PBEsol gives Al2W5TiC4 (P3m1, no. 156) a density of states within about 0.4 eV of the Fermi level of 0.590 states/eV per atom, a shear modulus (Hill average) of 113.8 GPa, a Young's modulus (Hill average) of 294.8 GPa, an elastic constant C11 of 384.6 GPa, an elastic constant C12 of 165.1 GPa and an elastic constant C13 of 169.4 GPa.

HSEsol+SOC predicts that delafossite CoPdO2 (R-3m, no. 166) (-0.8% biaxial strain in the (10-10) plane) has a calculated band gap of 0.0 eV. Experimentally, unstrained CoPdO2 (delafossite, R-3m) has a band gap of 0 eV (metallic, no gap).

r2SCAN gives chalcopyrite MgSiP2 (I-42d) a formation energy of -0.5 eV per atom.

PBEsol predicts that Zn2SrCs2S4 (C2/m, no. 12) has a formation energy of -1.3 eV per atom.

PET-OMat-S (machine-learned potential) predicts that Cs2Pb2BrCl5 (Cm) has a transverse speed of sound in a polycrystal of 1.271 km/s and an elastic Debye temperature of 127.7 K.

r2SCAN+D3(BJ) gives calcium monoaluminate (CaAl2O4) (Fd-3m, no. 227) an electron effective mass of 0.38 electron masses.

PET-OMat-S+D3(BJ) (machine-learned potential) gives rhombohedral Bi2Te3 (R-3m) (-3.6% uniaxial strain along [1-100], other dimensions held) a lowest optical phonon at the zone centre (negative if imaginary) of 37.65 cm⁻¹.

PBEsol predicts that Al2Ga3As4Sb (Imm2, no. 44) has a bulk modulus of 66 GPa.